- TmZrSb (I4/mmm), +2.4% uniaxial strain along [110]: DFT-PBEsol a 4.323 Å, c-axis lattice parameter 16.19 Å, mass per unit volume 8.388 g/cm3, mean nearest-neighbor separation 3.052 Å, shortest Tm–neighbor distance in the first coordination shell 3.088 Å, d_max from Tm to its first coordination shell 3.159 Å; vs measured: unstrained TmZrSb (I4/mmm): a = 4.174 Å (powder X-ray diffraction)
- Mg3CdZn4O8 (Pm), at 6 GPa: DFT-PBE a 5.225 Å, unit-cell parameter b 6.608 Å, c-axis lattice parameter 5.670 Å, mass per unit volume 4.876 g/cm3, mean nearest-neighbor separation 1.970 Å, shortest O–neighbor distance in the first coordination shell 1.925 Å
- LiPbFeF6 (P-31c, No. 163): PBE+U a 5.307 Å, c-axis lattice parameter 10.61 Å
- h-BN (P63/mmc, No. 194), +1.5% biaxial strain in the (0001) plane: rev-vdW-DF2 a 2.550 Å, c-axis lattice parameter 6.584 Å, mass per unit volume 2.222 g/cm3, mean nearest-neighbor separation 1.472 Å, shortest B–neighbor distance in the first coordination shell 1.472 Å, d_max from B to its first coordination shell 1.472 Å; vs measured: unstrained BN (h-BN, P63/mmc): density = 2.27 g/cm³; unstrained BN (hexagonal, P63/mmc): a = 2.5, c = 6.7 Å
- ordered InP0.25As0.75 (R3m, No. 160), at 4 GPa: DFT-PBEsol a 4.187 Å, c-axis lattice parameter 40.97 Å, mass per unit volume 5.728 g/cm3, mean nearest-neighbor separation 2.551 Å, shortest In–neighbor distance in the first coordination shell 2.504 Å, d_max from In to its first coordination shell 2.585 Å
- SrCaSn2O6 (P4/mmm, No. 123): DFT-PBEsol a 4.035 Å, c-axis lattice parameter 8.068 Å, mass per unit volume 5.829 g/cm3, mean nearest-neighbor separation 2.179 Å
- CoNi6Cu (P4/mmm, No. 123), +1.6% uniaxial strain along [001]: DFT-PBEsol a 3.455 Å, c-axis lattice parameter 7.059 Å, mass per unit volume 9.356 g/cm3, mean nearest-neighbor separation 2.443 Å, shortest Cu–neighbor distance in the first coordination shell 2.443 Å, d_max from Cu to its first coordination shell 2.491 Å
- δ-MoN (P63mc, No. 186), +2.25% biaxial strain in the (0001) plane: DFT (LDA) a 5.779 Å, c-axis lattice parameter 5.509 Å, mass per unit volume 9.166 g/cm3, mean nearest-neighbor separation 2.130 Å, shortest N–neighbor distance in the first coordination shell 2.118 Å, d_max from N to its first coordination shell 2.204 Å; vs measured: unstrained MoN (hexagonal): density = 9.18 g/cm³ (theoretical density); unstrained MoN (hexagonal, P63mc): a = 5.725, c = 5.608 Å (superstructure cell with doubled axes)
- MgNi2Mn2O8 (Cmce): PBE+U a 6.013 Å, unit-cell parameter b 11.43 Å, c-axis lattice parameter 8.248 Å
- TaWMo2P4 (Pmm2, No. 25): DFT-PBE a 3.224 Å, unit-cell parameter b 3.264 Å, c-axis lattice parameter 11.34 Å, mass per unit volume 9.474 g/cm3, mean nearest-neighbor separation 2.475 Å
- W2Mo2S5Se3, two-dimensional crystal: DFT-PBE a 3.237 Å, unit-cell parameter b 11.19 Å, mean nearest-neighbor separation 2.444 Å, thickness between the outermost atoms 3.483 Å
- K2CoO2 (P21/c, No. 14): PBE+U a 6.668 Å, unit-cell parameter b 9.577 Å, c-axis lattice parameter 7.055 Å, conventional-cell β 118.0 deg
- Cu2InAlO4 (P-3m1, No. 164), -1% uniaxial strain along [0001]: DFT-PBE a 3.122 Å, c-axis lattice parameter 11.55 Å, mass per unit volume 5.668 g/cm3, mean nearest-neighbor separation 1.910 Å, shortest In–neighbor distance in the first coordination shell 2.152 Å, d_max from In to its first coordination shell 2.152 Å
- PtNiCu6 (P4/mmm), +4.5% biaxial strain in the (001) plane: DFT-PBE a 3.847 Å, c-axis lattice parameter 6.747 Å, mass per unit volume 10.56 g/cm3, mean nearest-neighbor separation 2.532 Å, shortest Cu–neighbor distance in the first coordination shell 2.506 Å, d_max from Cu to its first coordination shell 2.720 Å
- 4H-ZnS (P63mc), started as P63mc: DFT-PBEsol a 3.783 Å, c-axis lattice parameter 12.39 Å, mass per unit volume 4.216 g/cm3, mean nearest-neighbor separation 2.318 Å, minimum Zn–neighbor distance d_min 2.317 Å; vs measured: a = 3.814, c = 12.46 Å (4H); ZnS (β, hexagonal 6mm, P63mc): density = 4.1 g/cm³ (single crystal)
- Ta2NbN3 (P-6, No. 174), -0.5% biaxial strain in the (0001) plane: DFT-PBEsol a 5.161 Å, c-axis lattice parameter 2.903 Å, mass per unit volume 12.32 g/cm3, mean nearest-neighbor separation 2.069 Å, shortest Ta–neighbor distance in the first coordination shell 2.027 Å, d_max from Ta to its first coordination shell 2.146 Å